{"formula": "Rb2TeO2F4", "sg": "I4/mmm", "xc": "r2SCAN+rVV10", "net magnetic moment [μB per atom]": 0.00}
{"formula": "3R-BN", "xc": "r2SCAN", "density [g/cm³]": 2.22, "energy above competing phases [meV/atom]": -1220, "cohesive energy [eV/atom]": 6.87, "experiment": "density = 2.25 g/cm³ (rhombohedral); BN (F-43m): cohesive energy = 6.76 eV per atom (with the zero-point energy taken out)"}
{"formula": "Al3In3SiS8", "sg": "P4_222, No. 93", "xc": "r2SCAN+rVV10", "volume [Å³ per atom]": 23.5}
{"formula": "CsLa2SbTe2", "sg": "P-3m1", "xc": "HSE06", "calculated least direct gap [eV]": 1.67, "calculated band gap with spin-orbit coupling [eV]": 0.80}
{"formula": "BiHgW2Nb2Ti2", "sg": "Cmcm, No. 63", "xc": "r2SCAN", "bulk modulus [GPa]": 122}
{"formula": "ScGd7Si6O24", "sg": "R3, No. 146", "xc": "r2SCAN", "bulk modulus [GPa]": 100}
{"formula": "RbScAl4CTeSe5", "sg": "Cm", "xc": "r2SCAN+rVV10", "energy above competing phases [meV/atom]": 33}
{"formula": "Ba-Pd-Zn compound Ba2Pd2Zn", "sg": "Immm, No. 71", "xc": "r2SCAN", "density [g/cm³]": 6.88, "energy above competing phases [meV/atom]": 41, "cohesive energy [eV/atom]": 3.27, "states at Fermi level [per eV per atom]": 0.69}
{"formula": "NbSCl", "sg": "P6_3mc, No. 186", "xc": "HSE06+D3", "calculated band gap [eV]": 1.28}
{"formula": "Nb4Co5Sb5 (niobium cobalt antimonide)", "sg": "I-4, No. 82", "xc": "r2SCAN+rVV10", "formation energy [eV per atom]": -0.37}
{"formula": "Rb2AgVSe4 (rubidium silver vanadium selenide)", "sg": "Fddd, No. 70", "xc": "r2SCAN+rVV10", "shear modulus [GPa]": 8, "Young's modulus [GPa]": 22}
{"formula": "Cd3Zn7Al4Se15 (cadmium zinc aluminum selenide)", "sg": "P1, No. 1", "xc": "DD-r2SCANH with spin-orbit coupling", "calculated band gap [eV]": 3.00}